First-principles data

When CuNi2Ti (space group Pmmn) is calculated with r2SCAN, the resistivity at 300 K (a) is 10 μΩ cm, the resistivity at 300 K (b) is 12 μΩ cm and the resistivity at 300 K (c) is 28 μΩ cm. We ran PBEsol + spin-orbit coupling on L1₀-ordered AuAg and found that its resistivity at 300 K (a) is 2.6 μΩ cm and its resistivity at 300 K (c) is 2.7 μΩ cm. When TiGeSb (space group P4/nmm) is calculated with PBEsol + spin-orbit coupling, the resistivity at 300 K (a) is 17 μΩ cm and the resistivity at 300 K (c) is 63 μΩ cm. When In3Pt2 (space group P-3m1) is calculated with r2SCAN, the resistivity at 300 K (a) is 7.8 μΩ cm and the resistivity at 300 K (c) is 15 μΩ cm. Measurements on Cu4KSe3 (P4/mmm) find a resistivity of 180 μΩ cm (single crystal, 300 K, dc four-probe). When Cu4KSe3 (space group P4/mmm) is calculated with r2SCAN, the resistivity at 300 K (a) is 60 μΩ cm and the resistivity at 300 K (c) is 270 μΩ cm. When LaSi2 (I41/amd) is measured, the resistivity is 236 μΩ cm (293 K) and the resistivity is 236 μΩ cm (tetragonal). When alpha-ThSi2-type lanthanum disilicide is calculated with r2SCAN, the resistivity at 300 K (a) is 22 μΩ cm and the resistivity at 300 K (c) is 24 μΩ cm. When NbH (space group Cccm) is calculated with r2SCAN, the resistivity at 300 K (a) is 10 μΩ cm, the resistivity at 300 K (b) is 8.7 μΩ cm and the resistivity at 300 K (c) is 8.9 μΩ cm. We ran PBEsol + spin-orbit coupling on SnNb3S6 (space group P6322) and found that its resistivity at 300 K (a) is 38 μΩ cm and its resistivity at 300 K (c) is 520 μΩ cm. When ThGeSe (space group I4/mmm) is calculated with PBEsol + spin-orbit coupling, the resistivity at 300 K (a) is 26 μΩ cm and the resistivity at 300 K (c) is 120 μΩ cm. When Rh2Sb (space group Pnma) is calculated with PBEsol + spin-orbit coupling, the resistivity at 300 K (a) is 88 μΩ cm, the resistivity at 300 K (b) is 79 μΩ cm and the resistivity at 300 K (c) is 50 μΩ cm. When La10Sn4O3 (space group I4/mmm) is calculated with r2SCAN, the resistivity at 300 K (a) is 64 μΩ cm and the resistivity at 300 K (c) is 240 μΩ cm. When Al3Co2Mn (space group P4/mmm) is calculated with PBEsol, the resistivity at 300 K (a) is 14 μΩ cm and the resistivity at 300 K (c) is 18 μΩ cm.